SCAN gives C15 NbCo2 in Fd-3m (+2% biaxial strain in the (001) plane) a density of states within about 0.2 eV of the Fermi level of 1.519 states/eV per atom. sX-LDA gives BaSr3Mg2As4 in Cm (on the lattice of BaSr3Mg2P4) a theoretical band gap of 1.36 eV. HSE06 hybrid DFT predicts that FeV2 in P-3m1 (at 2.5 gigapascals) has a lowest optical phonon at the zone centre (negative if imaginary) of 266.5 cm⁻¹. rev-vdW-DF2 predicts that MgSr4Te5 in R-3m has a theoretical band gap of 1.66 eV. r2SCAN meta-GGA gives GaBAs2 in P-4m2 (at 6 GPa) a theoretical smallest direct gap of 0.851 eV. vdW-DF predicts that Sn2CuAu2Ni in Immm (at 4 gigapascals) has a density of states within about 0.2 eV of the Fermi level of 0.465 states/eV per atom. In experiments on unstrained TiSi2 (Fddd), the volume is 14.14 Å³/atom (diffraction). AM05 predicts that C54-titanium disilicide ((001) biaxial strain, ε = -3.6%) has a volume of 12.8 Å³/atom. r2SCAN meta-GGA gives Hg2Ge2P3Sb in C2 an energy of formation of 0.05 eV/atom. PET-OMAD-S (machine-learned potential) predicts that InGa4N5 in Imm2 has a shear modulus (Hill average) of 84.82 GPa, a Young's modulus (Hill average) of 217.8 GPa, a Poisson's ratio (Hill average) of 0.284, a Vickers hardness (empirical estimate) of 12.81 GPa, a longitudinal speed of sound in a polycrystal of 6.651 km/s and a transverse speed of sound in a polycrystal of 3.655 km/s. HSE06 hybrid DFT gives AlZn3Sr2 in Cm a density of states within about 0.2 eV of the Fermi level of 0.420 states/eV per atom. r2SCAN meta-GGA gives Sc2Mg2N2SO in I4/mmm a hole mass (harmonic mean over directions) of 0.372 m_e and a highest zone-centre vibration of the computed cell of 570.3 cm⁻¹. MACE-MPA-0 (machine-learned potential) predicts that Ba2Bi3 in Immm (+1% biaxial strain in the (001) plane) has an energy relative to the unstrained cell of 1.917 meV/atom and a mean in-plane stress, positive in tension of 0.767 GPa. DFT (PBEsol) gives Zr2MgSi in P4/mmm a bulk modulus of 103 GPa. CHGNet 0.3.0 (machine-learned potential) predicts that InRh2Li in Fm-3m has a lowest optical phonon at the zone centre (negative if imaginary) of 120.2 cm⁻¹. HSE06 hybrid DFT gives VGeP in P4/nmm a lowest optical phonon at the zone centre (negative if imaginary) of 125.3 cm⁻¹. BEEF-vdW predicts that Ga5P4Sb in I-4 (remark: doubtful) has a mean electron mass of 0.09 m_e. r²SCAN+rVV10 gives Pb2TeCl2 in C2/m a lattice constant a of 7.761 Å, a lattice constant b of 4.484 Å, a lattice constant c of 9.498 Å, a density of 6.400 g/cm³, a mean distance to the nearest neighbour of 2.984 Å and a mean distance from Cl to its 3 nearest neighbours of 2.921 Å. r2SCAN meta-GGA gives NbZr2 in I4/mmm (in the unit cell of Ta2Nb) a density of states within about 0.2 eV of the Fermi level of 1.442 states/eV per atom, a mean Fermi velocity of 4.119 10⁵ m/s, a Drude plasma energy (mean over directions) of 6.964 eV, a Drude plasma energy (in the basal plane) of 7.443 eV, a Drude plasma energy (along c) of 5.891 eV and a resistivity times mean free path, ρλ (mean over directions) of 5.203 10⁻¹⁶ Ω m². r2SCAN meta-GGA gives GaPt2Ca2 in C2/m a volume of 21.1 Å³/atom. DFT (PBEsol) gives Au2RhHf in P4/mmm a bulk modulus of 200 GPa. SevenNet-l3i5 (machine-learned potential) gives Ni2ZrZn in P4/mmm an elastic constant C11 of 133.9 GPa, an elastic constant C12 of 153.0 GPa, an elastic constant C13 of 138.8 GPa, an elastic constant C33 of 214.9 GPa and an elastic constant C44 of 54.04 GPa. DFT (PBEsol) gives BVO in C2 a median energy of the optical transitions of 5.978 eV. r2SCAN meta-GGA predicts that GdIr2Ga2 in I4/mmm has a lowest optical phonon at the zone centre (negative if imaginary) of 78.87 cm⁻¹. GAM gives rock-salt indium arsenide (in the unit cell of InP) a density of states within about 0.2 eV of the Fermi level of 0.548 states/eV per atom, a mean Fermi velocity of 7.905 10⁵ m/s, a Drude plasma energy (mean over directions) of 6.973 eV and a resistivity times mean free path, ρλ (mean over directions) of 9.328 10⁻¹⁶ Ω m².